Computed values

Ca₃MgSe₄ in Pm3̄m
functional: DFT (LDA)
formation enthalpy: -1.96 eV atom⁻¹

NbWSe₄, Bi_{Nb} center in a sheet, 16.7% Bi-doped
functional: DFT-PBEsol
density of states within about 0.4 eV of the Fermi energy: 0.426 states/eV per atom

B₆N₃As₂P in P31m
functional: DFT-PBE
K0: 191 GPa

Si₄Ge₃C in P4̄3m
functional: GFN1-xTB (tight binding)
density of states within about 0.4 eV of the Fermi energy: 0.167 states/eV per atom
energy relative to the composition-weighted average of SiGe and SiC in their F4̄3m forms: 138.2 meV atom⁻¹

Bi₄Sb₄S₆Te₃Se₃ in Pm
functional: PBE+D3(BJ)
remark: doubtful: the gap is so narrow that the bands may be inverted
effective mass of electrons: 0.19 m₀

ordered Mg₀.₅Cd₀.₅Cl₂ in C2/m, sheet, 1-layer
functional: HSE06@PBE
VBM depth below vacuum: 8.86 eV

Ba₂ZrPbO₆ in Fm3̄m, neutral Pb_{Ba} center, calculated in a cell of 40 atoms
functional: DFT-PBEsol
average outward relaxation of the first-neighbor shell around the defect: -0.004 Å
maximum change in position of a host atom: 0.014 Å

B1 yttrium(III) nitride (001) surface, t_film = 22.1 Å
functional: DFT-PBE
surface energy per unit area: 0.99 J m⁻²

CaNi₂Si₂ (100) surface in I4/mmm, t_film = 6.0 Å
functional: DFT (LDA)
density of states within about 0.2 eV of the Fermi energy: 0.563 states/eV per atom

shandite-type Ni3Sn2S2 in R-3m, Pb substituting for Sn (8-fold site), 1 in 8
functional: DFT-PBEsol
a-axis length: 5.458 Å
lattice parameter c: 13.04 Å
average nearest-neighbor distance at the 8-coordinate dopant site: 2.829 Å
relative change in volume per atom: 1.370 %

ordered ZnS₀.₆Se₀.₄ in R3m
functional: PET-MAD-S 1.6 (machine-learned potential)
formation enthalpy: -0.95 eV atom⁻¹

AlB2-type hafnium diboride (112̄0) surface, t_film = 6.3 Å
functional: vdW-DF
density of states within about 0.2 eV of the Fermi energy: 0.368 states/eV per atom

CSi₃ (112̄0) surface in R3m, t_film = 5.0 Å
functional: Tersoff (force field)
surface energy per unit area: 1.07 J m⁻²

GeCSi₆O₁₆ in P4̄
functional: SevenNet-0 (machine-learned potential)
single-crystal elastic constant C44: 32.47 GPa
ω_max(Γ) of the simulation cell: 1141 1/cm
energy relative to the composition-weighted average of GeSi₃O₈ and CSi₃O₈ in their P4̄ forms: 0.909 meV atom⁻¹

W, (110) film, about 11 Å thick, with Ti for the outermost W
functional: DFT-PBE
calculated energy gap: 0.00 eV

1T-SnSe2 in P-3m1
functional: PBE+D3(BJ)
atomic volume: 25.6 Å³ per atom
observed: volume 25.64 Å³/atom (diffraction)

PdNiSi in P31m, neutral Pd-on-Si antisite (next to 3 Ni and 6 Pd), 27-atom cell, from the pure elements
functional: MACE-MPA-0 (machine-learned potential)
formation energy E_f: 1.70 eV

rutile zinc(II) fluoride (001) surface, t_film = 6.3 Å
functional: HSE06@PBE
calculated direct gap Eg,dir: 6.356 eV
observed: bulk ZnF2 (P42/mnm): band gap 7.0 eV

ordered W₀.₅Mo₀.₅O₃ in P4cc, P_{O} center (next to 1 W), on 1 of 24 sublattice sites
functional: rSCAN
remark: doubtful: the moment doesn't fit the electron count, so bands are partly filled on this k-mesh
cell spin magnetic moment: 1.444 Bohr magnetons
largest atomic spin magnetic moment: 0.675 Bohr magnetons

AuCuSn₂ (112̄0) surface in P3̄m1, t_film = 8.6 Å
functional: DFT-PBE
density of states within about 0.2 eV of the Fermi energy: 0.482 states/eV per atom

magnesium antimonate (100) surface in P4₂/mnm, t_film = 4.7 Å
functional: DFT-PBE
electron affinity: 6.14 eV

w-boron nitride (101̄0) surface in P6₃mc, t_film = 4.4 Å
functional: DFT-PBE
mean nearest-neighbour distance: 1.424 Å
film thickness measured between the outermost atomic centers: 4.019 Å
shortest nearest-neighbor distance: 1.424 Å

monoclinic gallium sesquioxide (110) surface, t_film = 12.0 Å
functional: DFT-PBE
remark: doubtful: the cells may differ in a second way, such as a distortion that only some of them made, so their differences needn't come from the stated change
VBM depth below vacuum: 6.84 eV

B3 beryllium telluride
functional: DFT-PBEsol
average electronic part of the relative permittivity: 7.540
directionally averaged long-wavelength refractive index: 2.746
Δn (ne − no): 0.000
observed: electronic permittivity 6.9, refractive index 2.65 (at 589 nm)